r²SCAN run on In3ScAl2N6 in P31m, No. 157, -2.4% [11-20] uniaxial strain (remark: without LO-TO splitting) finished: ω_max(Γ) = 703 cm-1
SevenNet-0 (machine-learned potential) run on IrPtAl2 in P4/mmm, +3% biaxial strain in the (001) plane (remark: without LO-TO splitting) finished: ω_max(Γ) = 383 cm-1
GGA-PBEsol run on hcp Y (remark: without LO-TO splitting) finished: ω_max(Γ) = 153 cm-1
PET-OMAD-S (machine-learned potential) run on ordered AlP0.25As0.75 in I-42m, No. 121 (remark: without LO-TO splitting) finished: ω_max(Γ) = 400 cm-1
rigid-ion Morse (force field) run on ordered Mg0.5Zn0.5O in R-3m, No. 166, -0.5% isotropic strain within the (0001) plane (remark: without LO-TO splitting) finished: ω_max(Γ) = 711 cm-1
PET-OMat-S (machine-learned potential) run on SnZn3S4 in P4/mmm (remark: without LO-TO splitting) finished: ω_max(Γ) = 282 cm-1
GGA-PBEsol run on Zr3Ni3Sb4 in I-43d, No. 220, at 2.5 GPa (remark: without LO-TO splitting) finished: ω_max(Γ) = 289 cm-1
GGA-PBEsol run on ZrCl, sheet, +1.6% in-plane biaxial strain (remark: without LO-TO splitting) finished: ω_max(Γ) = 302 cm-1
revPBE+D3(BJ) run on CaSeO4 in F-43m (remark: without LO-TO splitting) finished: ω_max(Γ) = 841 cm-1
PBE+D3(BJ) run on SnCl4 in P2/c, No. 13 (remark: without LO-TO splitting) finished: ω_max(Γ) = 351 cm-1
PET-OMat-S (machine-learned potential) run on Al4GeSiS10 in Pmn2_1, No. 31 (remark: without LO-TO splitting) finished: ω_max(Γ) = 565 cm-1
PET-OMat-S (machine-learned potential) run on GeSi7 in Pm, +1.5% shear strain between [010] and [100] (remark: without LO-TO splitting) finished: ω_max(Γ) = 495 cm-1
SevenNet-0 (machine-learned potential) run on CrTiZrN3 in Imm2 (remark: without LO-TO splitting) finished: ω_max(Γ) = 495 cm-1
MACE-MPA-0 (machine-learned potential) run on CrPbO4 in Cmmm, No. 65 (remark: without LO-TO splitting) finished: ω_max(Γ) = 618 cm-1; vs measured: CrPbO4 (P21/c): highest zone-centre phonon 879 cm⁻¹ (295 K, Raman scattering)
MACE-MPA-0 (machine-learned potential) run on Pt7GeSi in P3m1, No. 156 (remark: without LO-TO splitting) finished: ω_max(Γ) = 299 cm-1
GGA-PBEsol run on MnSe in P6_3/mmc, No. 194, +1% isotropic strain within the (10-10) plane (remark: without LO-TO splitting) finished: ω_max(Γ) = 194 cm-1
SevenNet-l3i5 (machine-learned potential) run on CsRbGa6 in Cm (remark: without LO-TO splitting) finished: ω_max(Γ) = 193 cm-1
GGA-PBE run on RuSi2 in Fm-3m, No. 225, in the CoSi2 lattice (remark: without LO-TO splitting) finished: ω_max(Γ) = 380 cm-1
PET-OMat-S (machine-learned potential) run on ordered InP0.25Sb0.75 in P3m1, No. 156 (remark: without LO-TO splitting) finished: ω_max(Γ) = 275 cm-1
GGA-PBEsol run on ordered Ge0.25Si0.75 in P-4m2, No. 115, -4.5% (001) biaxial strain, out-of-plane dimension fixed (remark: without LO-TO splitting) finished: ω_max(Γ) = 534 cm-1; vs measured: Ge0.25Si0.75 (diamond-type random alloy, Fd-3m): highest zone-centre phonon 502 cm⁻¹ (film, 300 K, Raman scattering)
Stillinger-Weber (force field) run on Hg3Zn3SeTe5 in P3m1 (remark: without LO-TO splitting) finished: ω_max(Γ) = 290 cm-1
MACE-MPA-0 (machine-learned potential) run on InLi7O4 in Pmmm, No. 47 (remark: without LO-TO splitting) finished: ω_max(Γ) = 865 cm-1
GGA-PBEsol run on ordered Sc0.25In0.75N in Pm-3m, No. 221 (remark: without LO-TO splitting) finished: ω_max(Γ) = 490 cm-1
PET-OMAD-S (machine-learned potential) run on In4GaAlP6 in P3m1 (remark: without LO-TO splitting) finished: ω_max(Γ) = 423 cm-1